Simulation summary

DFT (PBEsol) run on BeZnGe2N4 (space group I-4), under 4.5 GPa finished: volume = 10.0 Å³/atom
DFT (r2SCAN) run on BeZn4Se2Te3 (space group Cm), under 3 GPa finished: volume = 23.8 Å³/atom
DFT-LDA run on TiS2 (space group P63mc), (0001) plane strained biaxially by +1.6% finished: volume = 18.2 Å³/atom; vs expt.: unstrained TiS2 (C2/m): volume = 39.12 Å³/atom (diffraction)
MACE-MPA-0 (machine-learned potential) run on YZrAu2Ge2 (space group P3m1) finished: volume = 20.2 Å³/atom
hybrid DFT (HSE06) run on CoNiGe4 (space group R-3m), at 2.5 GPa finished: volume = 14.5 Å³/atom
MACE-MPA-0 (machine-learned potential) run on Ca2InSbO6 (space group C2/m), (100) plane strained biaxially by -0.8% finished: volume = 13.0 Å³/atom
DFT (r2SCAN) run on Cs4KCuO2Te (space group P4/mmm) finished: volume = 36.0 Å³/atom
BEEF-vdW run on CaAg2Ga4 (space group I4/mmm) finished: volume = 20.5 Å³/atom
DFT (PBEsol) run on SrZnSb (space group P63/mmc) finished: volume = 26.7 Å³/atom
DFT-LDA run on ordered ZnSn0.5Ge0.5P2 (space group I-4) finished: volume = 20.4 Å³/atom
DFT-LDA run on CdI2-type SnSe2, ε_[11-20] = +4.5%, uniaxial finished: volume = 24.8 Å³/atom; vs expt.: unstrained SnSe2 (P-3m1): volume = 25.74 Å³/atom (diffraction)
HISS run on NbAuLi (space group Cmme), under 6 GPa finished: volume = 15.4 Å³/atom
hybrid DFT (HSE06) run on MoSi2 (space group Cmcm) finished: volume = 13.4 Å³/atom; vs expt.: MoSi2 (I4/mmm): volume = 13.42 Å³/atom (diffraction)
HISS run on Ti2Cu4Ni2B (space group I4/mmm) finished: volume = 12.0 Å³/atom
AM05 run on Pb2ZrTaO6 (space group R3m) finished: volume = 13.8 Å³/atom
hybrid DFT (HSE06) run on CoNb (space group P4/mmm) finished: volume = 13.6 Å³/atom
r2SCAN+D4 run on BaLaS2F (space group P4/nmm) finished: volume = 25.9 Å³/atom
DFT (PBEsol) run on ordered CaAuAgSi0.5Ge1.5 (space group C2) finished: volume = 19.5 Å³/atom
DFT-LDA run on Ca3GeO (space group Imma) finished: volume = 19.7 Å³/atom; vs expt.: Ca3GeO (Pm-3m): volume = 21.14 Å³/atom (diffraction)
PET-OMat-S (machine-learned potential) run on ordered Sn0.875Si0.125 (space group P-43m) finished: volume = 34.5 Å³/atom
r2SCAN+SOC run on Sc3Sb2Se (space group Immm) finished: volume = 23.8 Å³/atom
HSE03 run on corundum-type V2O3 (space group R-3c) finished: volume = 10.1 Å³/atom; vs expt.: volume = 9.91 Å³/atom (diffraction)
DFT (r2SCAN) run on WPdSi2 (space group P4/mmm) finished: volume = 14.0 Å³/atom
hybrid DFT (HSE06) run on La2NiPdMn2Ge4 (space group C222) (remark: doubtful) finished: volume = 19.2 Å³/atom